| Formula | Space group | Case | expt. | Functional | Remark | Result |
|---|---|---|---|---|---|---|
| Mo$_2$HfN$_3$ | P-3m1 | - | - | BLYP | doubtful: it includes the strain energy of another functional's geometry | formation energy -0.56 eV atom⁻¹ |
| Bi2AsPO8 | C2 | - | - | DFT-PBEsol | - | electron band mass 0.88 m_0 |
| FeCoPtNi | Pmmm | +1.5% uniaxial strain along [010], other dimensions held | - | RPBE | - | N(E) within ~0.2 eV of E$_F$ 0.682 states/eV per atom; spin polarization near the Fermi level -46.32 %; largest atomic spin magnetic moment 2.913 μ_B |
| AlGaSe$_3$ | C2/m | +2% biaxial strain parallel to (001) | - | DFT-PBE | - | cell parameter a 16.77 angstrom; cell parameter along the b axis 3.935 angstrom; cell length c 7.414 angstrom; ρ 4.652 g/cm^3; average nearest-neighbor distance 2.488 angstrom; minimum first-shell distance around Al 2.558 angstrom |
| TaGe | R-3m | - | - | DFT (LDA) | doubtful: it includes the strain energy of another functional's geometry | formation energy 0.47 eV atom⁻¹ |
| Ga$_2$CuGd | Cmmm | - | - | DFT-PBE | - | total magnetic moment per atom 1.79 μB per atom |
| Hg2AsBr | P3m1 | - | - | SevenNet-0 (machine-learned potential) | without LO-TO splitting | highest phonon wavenumber at q = 0 (without LO–TO splitting) 128 cm^-1 |
| Ni$_2$Co$_3$Si$_{10}$ | Immm | -1% biaxial strain parallel to (001) | - | DFT-PBEsol | - | atomic volume 12.5 Å3/atom |
| SnSi$_2$O$_6$ | C2 | under uniaxial strain of -0.5% in the [100] direction | - | rigid-ion Morse (force field) | - | atomic volume 14.8 Å3/atom |
| KScTi2O6 | Amm2 | - | - | DFT-PBE | - | cell parameter a 7.686 angstrom; cell parameter along the b axis 5.498 angstrom; cell length c 5.829 angstrom; ρ 3.718 g/cm^3; average nearest-neighbor distance 1.968 angstrom |
| Ru | Fm-3m | - | - | DFT-PBEsol | - | N(E) within ~0.2 eV of E$_F$ 1.036 states/eV per atom; mean Fermi velocity ⟨v$_F$⟩ 6.999 10⁵ m/s |
| GeSi$_5$N$_8$ | R-3m | +1.5% biaxial strain parallel to (0001) | - | GFN1-xTB (tight binding) | - | strain energy 6.797 meV per atom; average in-plane stress (σ$_{xx}$ + σ$_{yy}$)/2 (tensile > 0) 7.658 GPa |
| Cr | Im-3m | - | volume 11.99 Å³/atom (diffraction) | DFT-PBE | doubtful | atomic volume 11.5 Å3/atom |
| FeSi-type RuSi | - | - | - | DFT-r2SCAN | - | atomic volume 13.0 Å3/atom |
| TaCrO$_4$ | Cmmm | - | - | DFT-r2SCAN | - | largest atomic spin magnetic moment 2.861 μ_B |
| Li3TaSe2Te2 | Cmm2 | - | - | DFT-PBEsol | doubtful | electron band mass 1.33 m_0 |